compound  space group  system  functional  remark  result  measured
W2TiMoSe8  P3m1  -  rev-vdW-DF2  -  formation energy -0.7 eV per atom  -
hexagonal Hg₂MoN₄W  P6̄m2, hexagonal  -  AM05  -  electronic density of states near the Fermi level (within about 0.2 eV) 0.406 states/eV per atom  -
U3Si  I4/mmm  -  MACE-MPA-0 (machine-learned potential)  -  volume 19 Å^3/atom  U3Si (Pm-3m): volume 20.52 Å³/atom (diffraction)
monoclinic AgAuC₄N₄  P2/c, monoclinic  -  PET-OMAD-S (machine-learned potential)  doubtful: it relaxed to a cell whose proportions differ from the given one's by over 8%  wavenumber of the lowest-lying optical phonon at the Brillouin zone centre (negative if imaginary) 35.76 cm^-1  -
RbK5As2  P3m1  -  r2SCAN  -  volume 38 Å^3/atom  -
hexagonal PdSnU  P6/mmm, hexagonal  -  PET-OMat-S (machine-learned potential)  -  bulk modulus K 85 GPa  -
tetragonal BaMn₄P₄Y  P4/mmm, tetragonal  -  PBEsol  -  calculated Eg 0.0 eV  -
orthorhombic BaGa₂Se₄  Cccm, orthorhombic  +2.25% biaxial strain in the (010) plane, other dimensions held  SCAN  -  electron effective mass 0.42 m_e  -
orthorhombic AlCuNb  Imma, orthorhombic  -  MACE-MPA-0 (machine-learned potential)  without LO-TO splitting  highest phonon wavenumber at q = 0 (without LO–TO splitting) 447 cm^-1  -
triclinic C₅₄H₅₈Ge₂  P1̄, triclinic  -  PBE0  -  calculated Eg 1.7 eV  -
tetragonal CoPbSc₂  P4/mmm, tetragonal  -  MACE-MPA-0 (machine-learned potential)  -  volume 20 Å^3/atom  -
CdZrSi2O7  C2  -1.5% uniaxial strain along [100]  LDA  -  hole effective mass (harmonic mean over directions) 2.181 m_e  -
MoAg  Pmma  -  LDA  -  electronic density of states near the Fermi level (within about 0.2 eV) 0.853 states/eV per atom; Fermi-surface average of vF 3.737 10⁵ m/s  -
tetragonal B₅Bi₂PSb₂  I4̄m2, tetragonal  -  N12  -  electronic density of states near the Fermi level (within about 0.2 eV) 0.038 states/eV per atom  -
Ge5Si10C  P3m1  -  PBEsol  -  calculated Eg 0.0 eV  -
monoclinic C₂FeY₂  C2/m, monoclinic  no spin  TM  doubtful: it includes the strain energy of another functional's geometry  energy relative to the ferromagnetically initialized state 91.61 meV per Fe atom  -
hexagonal AgAlTi  P6₃/mmc, hexagonal  -  LDA  -  stiffness matrix element C33 199.6 GPa; stiffness matrix element C44 54.70 GPa; νH 0.291; longitudinal sound velocity vl (polycrystalline) 5.876 km s⁻¹; transverse elastic wave velocity in the polycrystal 3.192 km s⁻¹; θD from the mean sound velocity 423.7 K  -
rhombohedral CuMnS₂  R3̄m, rhombohedral  on the lattice of MnPdS2  PBEsol  -  mean distance to the closest neighbouring atom 2.238 angstrom; mean distance d_avg of the 2 nearest atoms from the Cu site 2.224 angstrom  -
anatase titanium dioxide  -  -1.5% uniaxial strain along [100]  revM06  -  calculated Eg 5.9 eV  unstrained TiO2 (anatase, I41/amd): band gap 3.2 eV
rhombohedral Pb₇SSe₄Te₂  R3̄m, rhombohedral  +1.6% uniaxial strain along [11-20]  GFN1-xTB (tight binding)  -  energy relative to the unstrained structure 1.325 meV per atom; uniaxial stress (+ tensile, − compressive) 1.009 GPa  -
Mg2Ni2Si3  C2/m  -  WC  -  electronic density of states near the Fermi level (within about 0.2 eV) 0.298 states/eV per atom  -
monoclinic Al₂Ga₂N₃P  Cm, monoclinic  +1% uniaxial strain along [001]  r2SCAN  -  largest N–ligand distance in the first coordination shell 2.158 angstrom; mean transverse normal strain -0.211 %  -
monoclinic Bi₈Ga₃In₅  C2/m, monoclinic  -  PBEsol  -  electronic density of states near the Fermi level (within about 0.4 eV) 0.543 states/eV per atom; Hill-averaged shear modulus GH 13.39 GPa; Young's modulus (Voigt–Reuss–Hill average) 36.96 GPa; νH 0.380; longitudinal sound velocity vl (polycrystalline) 2.766 km s⁻¹; transverse elastic wave velocity in the polycrystal 1.216 km s⁻¹  -
tetragonal HfMnPd  I4mm, tetragonal  -  r2SCAN+rVV10  not the ground state  electronic density of states near the Fermi level (within about 0.2 eV) 0.564 states/eV per atom; Fermi-surface average of vF 4.559 10⁵ m/s; DOS spin polarization near EF -35.61 %; largest on-site spin moment 3.849 Bohr magnetons  -
chalcopyrite AGSe  -  at 4 GPa  revPBE0  -  calculated lowest direct bandgap 2.303 eV  AgGaSe2 (I-42d) at ambient pressure: band gap 1.83 eV
rhombohedral ClHSTi  R3m, rhombohedral  on the lattice of ZrSHCl  LDA (VWN)  -  calculated lowest direct bandgap 0.933 eV  -
orthorhombic GeLa₂O₇Ti  Cmc2₁, orthorhombic  -  MACE-MPA-0 (machine-learned potential)  -  volume 13 Å^3/atom  -
tetragonal Be₁₂V  I4/mmm, tetragonal  -  r2SCAN  -  electronic density of states near the Fermi level (within about 0.4 eV) 0.189 states/eV per atom; DOS spin polarization near EF -5.59 %; largest on-site spin moment 0.663 Bohr magnetons  -
orthorhombic BeCu₂Se₄Si  Pmm2, orthorhombic  -  HSE06  -  calculated Eg 0.9 eV  -
monoclinic Li₆N₈NbPb₄Ta  C2, monoclinic  -  PBEsol  -  ρ 7.220 g/cm^3; mean distance to the closest neighbouring atom 2.068 angstrom; lattice constant a 10.49 angstrom; b-axis length 5.541 angstrom; lattice parameter c 11.17 angstrom; cell angle beta (conventional cell) 117.1 °  -
triclinic Au₃CuIr₄Ni₂Pt₆  P1, triclinic  at 1.5 GPa  optB88-vdW  -  electronic density of states near the Fermi level (within about 0.4 eV) 1.168 states/eV per atom  -
TaMn4Al3  P4/mmm  -  PBEsol  doubtful: the cell is unstable against strain in DFT  bulk modulus K 181 GPa  -